Computed values

GeHfCSn (R3m) by PBEsol → electronic density of states near the Fermi level (within about 0.2 eV) 0.466 states/eV per atom
VCr3TaN5 (Cm, No. 8), uniaxially strained by +3.6% along [010] by PBEsol → electronic density of states near the Fermi level (within about 0.2 eV) 0.733 states/eV per atom, energy relative to the unstrained structure 18.60 meV atom⁻¹, uniaxial stress σ (positive in tension) 18.82 GPa
MoTi2N3 (Immm, No. 71), external pressure of 8 GPa by LAK → electronic density of states near the Fermi level (within about 0.2 eV) 0.396 states/eV per atom
ordered VS1.5Se0.5 (P3m1, No. 156) by vdW-DF-C09 → electronic density of states near the Fermi level (within about 0.2 eV) 0.541 states/eV per atom, spin polarization ratio near the Fermi energy -25.62 %, maximum site-projected spin moment 0.784 μB
CPb3 (P-4m2, No. 115), (001) in-plane biaxial strain of +3%, no out-of-plane cell relaxation by PBEsol → electronic density of states near the Fermi level (within about 0.2 eV) 0.566 states/eV per atom, average Fermi velocity 6.181 10⁵ m/s, average of the two in-plane principal stresses (tension taken as positive) 2.454 GPa
Al3Ru2Ti3 (Pmm2, No. 25), uniaxially strained by -1.6% along [100] by r²SCAN → electronic density of states near the Fermi level (within about 0.2 eV) 0.635 states/eV per atom, spin polarization ratio near the Fermi energy 1.90 %, maximum site-projected spin moment 0.745 μB
SnZrSe4 (P2/m, No. 10), biaxial ε∥ = -3%, (100) plane by LDA (remark: doubtful: the k-mesh, or the interpolation on it, may be too coarse) → electronic density of states near the Fermi level (within about 0.2 eV) 0.249 states/eV per atom
PbSi7 (Pm, No. 6), fixed GeSi7 cell by PBEsol → electronic density of states near the Fermi level (within about 0.2 eV) 0.102 states/eV per atom
Pt2Al (P-3m1), on the lattice of Ni2Al by LDA (remark: doubtful: a control may not isolate what it is meant to, or may not be quite as described) → electronic density of states near the Fermi level (within about 0.2 eV) 0.317 states/eV per atom
SnAgAu2 (Amm2, No. 38), uniaxially strained by +1.5% along [001] by PBEsol → electronic density of states near the Fermi level (within about 0.2 eV) 0.290 states/eV per atom, energy relative to the unstrained structure 0.179 meV atom⁻¹, uniaxial stress σ (positive in tension) 0.331 GPa
Al5Co2Ru3 (P2/m, No. 10) by revPBE → electronic density of states near the Fermi level (within about 0.2 eV) 0.655 states/eV per atom
Co (Fm-3m) by PBEsol → electronic density of states near the Fermi level (within about 0.2 eV) 1.140 states/eV per atom, average Fermi velocity 3.774 10⁵ m/s, spin polarization ratio near the Fermi energy -73.04 %, shear modulus (VRH average) 117.8 GPa, E_VRH 304.7 GPa, elastic constant C11 337.7 GPa [experiment: Young's modulus 199.7 GPa (β (fcc), 298 K), C11 225 GPa (298 K); Co (P63/mmc): shear modulus 77.47 GPa (averaged experimental value referred to 0 K)]
B2 CdSr by r²SCAN → electronic density of states near the Fermi level (within about 0.2 eV) 0.710 states/eV per atom, average Fermi velocity 6.139 10⁵ m/s
SnSi3CGe3 (Amm2, No. 38), uniaxially strained by +1% along [010] by PBE → electronic density of states near the Fermi level (within about 0.2 eV) 0.253 states/eV per atom, energy relative to the unstrained structure 0.585 meV atom⁻¹, uniaxial stress σ (positive in tension) 0.817 GPa
Mn2CuAgAs2 (Pmm2, No. 25) by PBEsol → electronic density of states near the Fermi level (within about 0.2 eV) 0.306 states/eV per atom, maximum site-projected spin moment 3.300 μB
ZnSn3S4 (R-3m) by TPSS → electronic density of states near the Fermi level (within about 0.2 eV) 0.039 states/eV per atom
Ta (Im-3m, No. 229) by PBEsol → electronic density of states near the Fermi level (within about 0.2 eV) 1.352 states/eV per atom, average Fermi velocity 5.914 10⁵ m/s, ħω_p (directional average) 8.795 eV, orientation-averaged ρλ product 4.250 10⁻¹⁶ Ω m² [experiment: plasma energy 6.2 eV]
hexagonal Co2Ge (P63/mmc, No. 194), external pressure of 4.5 GPa by BLYP → electronic density of states near the Fermi level (within about 0.2 eV) 0.997 states/eV per atom
BeTa2 (I4/mcm, No. 140) by PBE → electronic density of states near the Fermi level (within about 0.2 eV) 0.692 states/eV per atom
LaGeSi (I-4m2) by PBEsol → electronic density of states near the Fermi level (within about 0.2 eV) 0.416 states/eV per atom
RhCs2Cl3I3 (R3m, No. 160) by PBE → electronic density of states near the Fermi level (within about 0.2 eV) 1.002 states/eV per atom, spin polarization ratio near the Fermi energy -63.34 %, maximum site-projected spin moment 0.375 μB
Fe3Rh (Fm-3m), on the lattice of Fe3Al by WC → electronic density of states near the Fermi level (within about 0.2 eV) 0.939 states/eV per atom, average Fermi velocity 2.709 10⁵ m/s, spin polarization ratio near the Fermi energy 3.71 %, maximum site-projected spin moment 2.591 μB
Ti4CN3 (Pm-3m), at 5 GPa by BLYP → electronic density of states near the Fermi level (within about 0.2 eV) 0.405 states/eV per atom
ScTaIn2As2 (F222), +2.25% biaxial strain in the (001) plane by PW91 → electronic density of states near the Fermi level (within about 0.2 eV) 0.555 states/eV per atom, energy relative to the unstrained structure 10.35 meV atom⁻¹, average of the two in-plane principal stresses (tension taken as positive) 3.496 GPa